Calculated properties

We ran r2SCAN on UNi2Sn2 (space group I4/mmm, No. 139) and found that its volume is 19.8 Å³ per atom.
When hydrogen bromide phase III is calculated with optB86b-vdW, the volume is 21.8 Å³ per atom. In experiments on it, the volume is 23.36 Å³/atom (diffraction).
When Tb2Co2Ge (space group Cmmm, No. 65) is calculated with r2SCAN, the volume is 19.2 Å³ per atom.
We ran r2SCAN on BiWSbO6 (space group C2) and found that its volume is 14.1 Å³ per atom.
When PbTi2O6 (space group Pbcn) is calculated with HSEsol, the volume is 10.9 Å³ per atom.
When ScMn2Pd9 (space group P4/mmm, No. 123) is calculated with r2SCAN, the volume is 15.1 Å³ per atom.
We ran HSE06 on Cu2MgSnTe4 (space group I-42m, No. 121) and found that its volume is 30.2 Å³ per atom.
We ran r2SCANh on ilmenite-type calcium stannate and found that its volume is 13.3 Å³ per atom. Experiment gives CaSnO3 (R-3) a volume of 13.29 Å³/atom (diffraction).
When In3Te2 (space group R-3m, No. 166) is calculated with r2SCAN, the volume is 30.9 Å³ per atom.
When Cu2Al2Se3S (space group C2, No. 5) is calculated with HSE06, the volume is 21.1 Å³ per atom.
We ran r2SCAN on CuGa3As2Se2 (space group P-4m2, No. 115) and found that its volume is 22.3 Å³ per atom.
When crednerite CuMnO2 is calculated with r2SCAN, the volume is 11.5 Å³ per atom. In experiments on it, the volume is 11.38 Å³/atom (diffraction).
We ran PBE0 on γ-sodium hexafluorozirconate and found that its volume is 13.6 Å³ per atom. When it is measured, the volume is 13.34 Å³/atom (diffraction).
We ran r2SCAN+rVV10 on LiSb4Te7 (space group P3m1) and found that its volume is 30.7 Å³ per atom.
When TaW8 (space group I4/mmm) is calculated with vdW-DF-cx, the volume is 15.9 Å³ per atom.
We ran r2SCAN+U on NiNb2O6 (space group P42/mnm) and found that its volume is 11.3 Å³ per atom. When NiNb2O6 (Pbcn) is measured, the volume is 11.09 Å³/atom (diffraction).
When GdGaCl (space group P-3m1, No. 164) is calculated with r2SCAN+rVV10, the volume is 24.4 Å³ per atom.
When Sc12Ni6Al (space group Im-3, No. 204) is calculated with r2SCAN, the volume is 19.0 Å³ per atom.
We ran r2SCAN on HfTa2N (space group P4/nmm, No. 129) and found that its volume is 15.1 Å³ per atom.
We ran r2SCAN on HfZrNiP (space group P2_1/m, No. 11) and found that its volume is 16.4 Å³ per atom.
When Ta2Te3 (space group C2/m, No. 12) is calculated with vdW-DF3-opt2, the volume is 26.1 Å³ per atom. As measured, Ta2Te3 (C2/m) has a volume of 25.83 Å³/atom (diffraction).
When Li5BiO5 (space group C2/m) is calculated with r2SCAN, the volume is 10.5 Å³ per atom. Experimentally, Li5BiO5 (Cm) has a volume of 10.52 Å³/atom (diffraction).
When Y2Ir9B6 (space group P6/mmm, No. 191) is calculated with r2SCAN, the volume is 13.8 Å³ per atom.
When TbGa3 (space group P6_3/mmc, No. 194) is calculated with r2SCAN, the volume is 19.2 Å³ per atom. Experiment gives TbGa3 (Pm-3m) a volume of 19.67 Å³/atom (diffraction).